Simulation summary

At the LDA level, Ag9Cu [P4/mmm] (remark: doubtful: it includes the strain energy of another functional's geometry) shows a ΔE_f of 0.1 eV per atom.
At the r²SCAN+rVV10 level, MoO3-II (+0.75% uniaxial strain along [001]) shows a calculated direct band gap of 3.185 eV. When MoO3 (orthorhombic alpha-MoO3, Pnma) is measured, the smallest direct gap is 3.2 eV (nanostructure, diffuse reflectance spectroscopy).
At the HSEsol level, tetragonal Ba2YO4 [I4/mmm, tetragonal] (on the lattice of Ba2InO4) shows a density of states within about 0.2 eV of the Fermi energy of 0.782 states/eV per atom.
At the HSE level, hexagonal KZnSb [P63/mmc, hexagonal] shows a ΔE_f of -0.5 eV per atom.
At the GGA-PBEsol level, rhombohedral Y2ZnGeO6 [R3, rhombohedral] shows a C33 of 128.6 GPa, a C44 of 52.90 GPa, a Poisson's ratio (Voigt–Reuss–Hill average) of 0.304, a polycrystalline longitudinal elastic wave velocity v_l of 5.854 km s⁻¹, a transverse sound velocity v_t of the polycrystalline aggregate of 3.107 km s⁻¹ and a θ_D from the mean sound velocity of 459.8 K.
At the r²SCAN level, Cs3LiMoWO8 [P3m1] (remark: without LO-TO splitting) shows a maximum zone-center phonon frequency (no LO-TO splitting) of 956 cm^-1.
According to PBEsol+SOC, tetragonal Ba2MoO4 [I4/mmm, tetragonal] has a density of states within about 0.2 eV of the Fermi energy of 0.391 states/eV per atom.
At the GGA-PBEsol level, cubic SrYAl4 [F-43m, cubic] (-1% biaxial strain in the (110) plane) shows a cell volume per atom of 21 Å³ per atom.
At the MACE-MPA-0 (machine-learned potential) level, hexagonal NaAlPH [P63mc, hexagonal] (at 7.5 GPa) shows a cell volume per atom of 15 Å³ per atom.
At the GGA-PBEsol level, monoclinic La2Fe2AlSiC [Cm, monoclinic] shows a bulk modulus K of 81 GPa.
According to HSE, wurtzite MgSe [P63mc, hexagonal] (+1.2% biaxial strain in the (10-10) plane) has a calculated VBM–CBM gap of 3.6 eV. In experiments on unstrained MgSe (zincblende, F-43m), the band gap is 4.0 eV.
At the r²SCAN level, triclinic KNaI2Cl4 [P-1, triclinic] shows a D_calc of 2.798 g/cm³, an average nearest-neighbour interatomic distance of 2.672 Å, a lattice parameter a of 4.438 Å, a b-axis length of 7.753 Å, a c-axis length of 8.515 Å and an average distance d_avg from K to the 6 nearest atoms of 3.169 Å.